Simulation summary

[r²SCAN+D3(BJ)] CdHgC2N4 in P-3m1, 3 + 3 superlattice: directional harmonic mean hole mass ⟨1/mh*⟩⁻¹ = 1.596 m_e
[HSE] ZnGa2Se4 in P-42m: cell length a = 5.468 angstrom, unit cell dimension c = 5.659 angstrom, D_calc = 5.109 g/cm^3, mean nearest-neighbour (NN) spacing = 2.435 angstrom, mean bond length at the Se site for 3-fold coordination = 2.443 angstrom [experiment: ZnGa2Se4 (defect chalcopyrite, I-4): density = 5.21 g/cm³ (structure uncertain)]
[GGA-PBEsol] Ag₂AlFeCl₆I₂ in P1, no. 1, 1 + 1 superlattice: directional harmonic mean hole mass ⟨1/mh*⟩⁻¹ = 1.455 m_e, highest spin magnetic moment among all atomic sites = 3.569 μ_B
[MACE-MPA-0 (machine-learned potential)] CoCu2 in Cmcm: V/N = 12 Å3/atom
[SevenNet-0 (machine-learned potential)] NbTaGa in P6₃/mmc, no. 194: bulk modulus B0 = 167 GPa
[SOGGA] L12 TiIr₃: ΔHf = -0.7 eV atom⁻¹
[GGA-PBEsol] zincblende cadmium selenide in F4̄3m, no. 216: V/N = 28 Å3/atom [experiment: CdSe (P63mc): volume = 28.05 Å³/atom (diffraction)]
[r²SCAN] CrMoGe₂O₄ in R3̄m, no. 166, 1 + 1 superlattice: density of states N(E) averaged over approximately EF ± 0.4 eV = 0.244 states/eV per atom, spin polarization near the Fermi level = 1.72 %, highest spin magnetic moment among all atomic sites = 2.846 μ_B
[HSE] BiSbTe₂Se₂ in C2/m, no. 12, 2 + 2 superlattice: theoretical band gap Eg = 0.9 eV
[HSE] GdScCu₄ in Pmna, no. 53, 2 + 2 superlattice: V/N = 17 Å3/atom
[AM05] α-TiPd (remark: doubtful: it includes the strain energy of another functional's geometry): ΔHf = -0.6 eV atom⁻¹
[r²SCAN] HfTiW4N2 in P4mm, 1 + 1 superlattice: density of states N(E) averaged over approximately EF ± 0.4 eV = 0.547 states/eV per atom
[HISS+SOC] Co2AsTe2, sheet, two layers, turned 180°, Te over Te (remark: doubtful): work function φ = 5.3 eV
[PET-OMAD-S (machine-learned potential)] PdAgAuSe in C2/m, no. 12, 2 + 2 superlattice: V/N = 18 Å3/atom
[r²SCAN] Sc₂AuCd in P4/mmm, no. 123: V/N = 21 Å3/atom
[GGA-PBEsol] Ag₃Au₃Sn₂ in Pmm2, no. 25, 1 + 1 superlattice: ΔHf = -0.1 eV atom⁻¹
[SevenNet-0 (machine-learned potential)] NbNiPt in Pmmn, 2 + 2 superlattice: bulk modulus B0 = 221 GPa
[GGA-PBEsol] NdPt2Ge2 in I4/mmm: magnetization M = 0.7 μB per atom
[r²SCAN] ordered Pd₂Al₁.₅Ga₁.₅ in P2/m, no. 10, 1 + 1 superlattice: mean bond length at the Al site for 6-fold coordination = 2.630 angstrom, mean bond length at the Ga site for 6-fold coordination = 2.632 angstrom
[r²SCAN] Ba₃PtPd₈ in R3̄m, no. 166: ΔHf = -0.6 eV atom⁻¹
[HISS] Mo₂RuPtSi₂ in Pmc2₁, no. 26, 1 + 1 superlattice: theoretical band gap Eg = 0.0 eV
[HSE12] MnCrB₂ in P2/c, no. 13, 2 + 2 superlattice: theoretical band gap Eg = 0.0 eV
[SevenNet-l3i5 (machine-learned potential)] Rh4Co2Al3Pt3 in Cmmm, 1 + 1 superlattice: bulk modulus B0 = 231 GPa
[r²SCAN] LaScAl2O6 in P4/mmm, 1 + 1 superlattice: ΔHf = -3.4 eV atom⁻¹
[AM05] Y2Co3RuGe4 in P-4m2 (remark: doubtful: it includes the strain energy of another functional's geometry): ΔHf = -0.7 eV atom⁻¹
[rev-vdW-DF2] Ti2Mo2S5Se3 in Cm: theoretical band gap Eg = 0.0 eV
[LDA] CsBaSb in P4/nmm, no. 129 (remark: doubtful: it includes the strain energy of another functional's geometry): ΔHf = -0.9 eV atom⁻¹
[r²SCAN] ZnCdS2 in P4/mmm, 1 + 1 superlattice: V/N = 19 Å3/atom
[HSE] SmInSe₂ in R3̄m, no. 166: highest spin magnetic moment among all atomic sites = 5.452 μ_B
[GGA-PBEsol] SrAgBi in P63mc: isotropic shear modulus μ (Hill approximation) = 23.52 GPa, Hill Young's modulus EH = 58.84 GPa, elastic tensor component C11 = 96.61 GPa, elastic tensor component C12 = 43.26 GPa, elastic tensor component C13 = 27.82 GPa, elastic tensor component C33 = 32.10 GPa
[BEEF-vdW] Y₃HfO in Pm3̄m, no. 221 (remark: doubtful: it includes the strain energy of another functional's geometry): ΔHf = -1.0 eV atom⁻¹
[HSE] Sc₃SiS₂ in Immm, no. 71: theoretical band gap Eg = 0.0 eV